First-principles data

A neutral Al-on-P antisite (site 2 of 2) in Al5P3Sb2 (space group Imm2) (50-atom cell) was studied in PBEsol (remark: doubtful: it relaxed to a cell whose proportions differ from the given one's by over 8%), where its calculated widest gap near the Fermi level equals 0.255 eV and its calculated gap between filled and empty levels equals 0.000 eV.
Cd-site Cr in tetragonal CdAs2 (cadmium diarsenide) (space group I4122, #98) (site fraction 1/16) was studied in HSE06, where its calculated widest gap near the Fermi level equals 0.806 eV, its calculated gap between filled and empty levels equals 0.806 eV, its net spin moment of the cell equals 4 μB and its largest spin moment on one atom equals 3.808 μB. Experimentally, undoped CdAs2 (tetragonal, I4122) has a band gap of 1.0 eV.
Neutral Zn on the Ti site in tetragonal ZnTiN2 (zinc titanium nitride) (space group I-42d, #122) (40 atoms per supercell) was studied in r2SCAN, where its calculated widest gap near the Fermi level equals 2.065 eV and its calculated gap between filled and empty levels equals 0.000 eV.
Within HSE06, Sn-site In in triclinic BaAg2SnSe3Te (space group P1, #1) (site fraction 1/4) is found to have a calculated widest gap near the Fermi level of 0.831 eV and a calculated gap between filled and empty levels of 0.000 eV.
A neutral Te interstitial in monoclinic Pb7Se4Te3 (space group Cm, #8) (42 atoms per supercell) was studied in OFR2, where its calculated widest gap near the Fermi level equals 0.524 eV and its calculated gap between filled and empty levels equals 0.524 eV.
Within HSE06, Hg-site Pd in stannite-type Cu2HgGeS4 (site fraction 1/4) is found to have a calculated widest gap near the Fermi level of 0.367 eV and a calculated gap between filled and empty levels of 0.000 eV. When undoped Cu2HgGeS4 (high-temperature orthorhombic, Pmn21) is measured, the band gap is 1.6 eV.
Ag-site Cu in monoclinic K2AuAgO4 (space group Pm, #6) (site fraction 1/4) was studied in PBEsol, where its calculated widest gap near the Fermi level equals 0.651 eV and its calculated gap between filled and empty levels equals 0.651 eV.
Within PBEsol+D4, a neutral Na monovacancy in cubic RbKNaSb (space group F-43m, #216) (32 atoms per supercell) (remark: doubtful: the moment doesn't fit the electron count, so bands are partly filled on this k-mesh) is found to have a calculated widest gap near the Fermi level of 0.879 eV and a calculated gap between filled and empty levels of 0.000 eV.
Within SCAN, a neutral Cd monovacancy (site 5 of 6) in rhombohedral MgCd6Se6Te (space group R3m, #160) (42 atoms per supercell) is found to have a calculated widest gap near the Fermi level of 0.883 eV and a calculated gap between filled and empty levels of 0.000 eV.
S substituting for F in HgGeF6 (space group R-3) (1 in 24) was studied in PBEsol, where its calculated widest gap near the Fermi level equals 1.117 eV and its calculated gap between filled and empty levels equals 1.117 eV.
Within MS-B86bl, a neutral Cd monovacancy in tetragonal CdHg2S3 (space group I-4m2, #119) (30 atoms per supercell) (remark: doubtful: the moment doesn't fit the electron count, so bands are partly filled on this k-mesh) is found to have a calculated widest gap near the Fermi level of 0.476 eV and a calculated gap between filled and empty levels of 0.000 eV.
Al-site Sn in sodalite-type tetracalcium trialuminate (site fraction 1/12) was studied in HSE06, where its calculated widest gap near the Fermi level equals 3.839 eV, its calculated gap between filled and empty levels equals 0.719 eV, its net spin moment of the cell equals 1 μB and its largest spin moment on one atom equals 0.137 μB.
Within DD-r²SCANH, tetragonal CuInGa4Se8 (space group P-42m, #111) is found to have a calculated widest gap near the Fermi level of 1.460 eV and a calculated gap between filled and empty levels of 1.460 eV.
O-site P in rhombohedral K2H6PbO6 (space group R-3, #148) (site fraction 1/24) was studied in HSE06, where its calculated widest gap near the Fermi level equals 2.212 eV, its calculated gap between filled and empty levels equals 2.212 eV and its net spin moment of the cell equals 1 μB.
A neutral Mg vacancy in MgAg2GeS4 (space group Pmn21) (32-atom cell) was studied in r2SCAN, where its calculated widest gap near the Fermi level equals 1.654 eV and its calculated gap between filled and empty levels equals 0.000 eV.
Within TPSSh, W substituting for Zn in wurtzite ZnS (space group P63mc) (1 in 18) is found to have a calculated widest gap near the Fermi level of 2.229 eV and a calculated gap between filled and empty levels of 0.746 eV. Experiment gives undoped ZnS (2H, P63mc) a band gap of 3.91 eV (2 K, gap at Gamma).
Si-site Cr in magnesium metasilicate post-perovskite (space group Cmcm, #63) (site fraction 1/12) was studied in r²SCAN+rVV10 (remark: doubtful), where its calculated widest gap near the Fermi level equals 1.574 eV. As measured, undoped MgSiO3 (enstatite, Pbca) has a band gap of 8.8 eV (300 K, normal-incidence specular reflectance).
N-site C (5-fold site) in monoclinic Li4Sr3Ge2N6 (space group C2/m, #12) (site fraction 1/18) was studied in mTASK, where its calculated widest gap near the Fermi level equals 2.271 eV and its calculated gap between filled and empty levels equals 1.454 eV.
Within PBEsol+D3(BJ), rhombohedral Sr2TlSbO6 (space group R-3, #148) is found to have a calculated widest gap near the Fermi level of 1.060 eV and a calculated gap between filled and empty levels of 1.060 eV.
Within r²SCAN+rVV10, I-site S (next to 2 Ca and 1 Sr) in a sheet of Sr2CaI6 (site fraction 1/18) is found to have a calculated widest gap near the Fermi level of 2.972 eV and a calculated gap between filled and empty levels of 1.442 eV.
Ge-site Sn in orthorhombic GeO2 (germania) (space group Ima2, #46) (8.33% Sn doping) was studied in HSE06, where its calculated widest gap near the Fermi level equals 5.386 eV and its calculated gap between filled and empty levels equals 5.386 eV. Experiment gives undoped GeO2 (rutile, P42/mnm) a band gap of 4.68 eV.
rhombohedral CdSnO3 (cadmium metastannate) (space group R32, #155) was studied in HSE06, where its calculated widest gap near the Fermi level equals 2.066 eV and its calculated gap between filled and empty levels equals 2.066 eV. Experimentally, CdSnO3 (Pnma) has an optical gap of 3.0 eV (at an unstated temperature).
Al-site Sn (next to 6 C) in rhombohedral Al2CO (aluminum monoxycarbide) (space group R-3m, #166) (site fraction 1/16) was studied in HSE06, where its calculated widest gap near the Fermi level equals 1.558 eV and its calculated gap between filled and empty levels equals 0.000 eV.
rhombohedral KYIn2Cl6 (space group R3, #146) was studied in LDA, where its calculated widest gap near the Fermi level equals 3.498 eV and its calculated gap between filled and empty levels equals 3.498 eV.
Within HSE06, stannite silver zinc tin sulfide is found to have a calculated widest gap near the Fermi level of 1.355 eV and a calculated gap between filled and empty levels of 1.355 eV.
Within HSE06, trigonal LiBaInCl6 (space group P312, #149) is found to have a calculated widest gap near the Fermi level of 5.174 eV and a calculated gap between filled and empty levels of 5.174 eV.
A neutral H interstitial in monoclinic Mg2Cd5ZnS8 (space group Cm, #8) (32 atoms per supercell) was studied in EV93, where its calculated widest gap near the Fermi level equals 2.177 eV and its calculated gap between filled and empty levels equals 0.000 eV.
A neutral Mg monovacancy in tetragonal RbMg4Bi3 (space group P4/mmm, #123) (32 atoms per supercell) was studied in mBJ, where its calculated widest gap near the Fermi level equals 0.931 eV and its calculated gap between filled and empty levels equals 0.000 eV.
O-site F (site 4 of 8) in monoclinic HfTiGe2O8 (space group Cm, #8) (site fraction 1/24) was studied in r²SCAN+rVV10, where its calculated widest gap near the Fermi level equals 3.228 eV and its calculated gap between filled and empty levels equals 0.251 eV.
Within r²SCAN+D3(BJ), Ba-site Nb in rhombohedral Ba2BiTaO6 (site fraction 1/6) is found to have a calculated widest gap near the Fermi level of 1.054 eV and a calculated gap between filled and empty levels of 0.424 eV. As measured, Ba2BiTaO6 (R-3) has a band gap of 3.2 eV (film, 40 nm, optical absorption).
Ta-site Zn in wolframite-type gallium tantalate (site fraction 1/4) was studied in PBEsol, where its calculated widest gap near the Fermi level equals 3.444 eV and its calculated gap between filled and empty levels equals 0.000 eV. As measured, undoped GaTaO4 (P2/c) has a band gap of 4.61 eV (powder, diffuse reflectance).
Within r²SCAN+rVV10, Cl substituting for Br (next to 1 Fe) in Cs3FeBr5 (space group I4/mcm) (1 in 20) (remark: doubtful) is found to have a calculated widest gap near the Fermi level of 1.567 eV.